DFT results

orthorhombic MnCoNi6 (space group Pmm2, No. 25), uniaxial [001] strain of +0.75% by SevenNet-l3i5 (machine-learned potential) → energy relative to the unstrained cell 0.444 meV/atom, uniaxial stress, positive in tension 1.725 GPa
SrC4O4 (space group I41/amd) by MACE-MPA-0 (machine-learned potential) → lowest optical phonon at the zone centre (negative if imaginary) 82.21 cm⁻¹
tetragonal GdCdAsO (space group P4/nmm, No. 129), ε_biax = -2.4% in the (001) plane by DFT-HSE06 → largest spin moment on one atom 6.849 μB
trigonal CoNiCuAl2 (space group P3m1, No. 156), pressure: 3 GPa by DFT-HSE06 → density of states within about 0.2 eV of the Fermi level 0.350 states/eV per atom
orthorhombic Al2TaC2 (space group Immm, No. 71), pressure: 3 GPa by DFT-HSE06 → density of states within about 0.2 eV of the Fermi level 0.242 states/eV per atom
C2Cl4N3P (space group Cmcm) by DFT (LDA) (remark: doubtful) → hole mass (harmonic mean over directions) 2.317 m_e
stannite-type Cu2ZnSnSe4 by DFT-r2SCAN → energy of formation -0.47 eV/atom; vs experimental value: Cu2ZnSnSe4 (I-4): formation enthalpy -392 kJ/mol (calorimetry of direct synthesis from the elements)
CsCl-type CoSi (space group Pm-3m, No. 221), uniaxial [111] strain of -1% by DFT-PBEsol → lattice constant a 2.750 Å, density 6.947 g/cm³, mean distance to the nearest neighbour 2.360 Å, shortest distance from Co to its first shell of neighbours 2.360 Å, longest distance from Co to its first shell of neighbours 2.389 Å, mean transverse strain 0.355 %; vs experimental value: unstrained CoSi (FeSi type, P213): density 6.506 g/cm³